Computed values

cubic LaRu₄Sb₁₂ [Im-3] by optB86b-vdW → bulk modulus K 100 GPa; vs experimental value: bulk modulus 98 GPa
rhombohedral AsI₃ [R-3] by r2SCAN → average volume per atom 42.7 Å3/atom; vs experimental value: volume 40.19 Å³/atom (diffraction)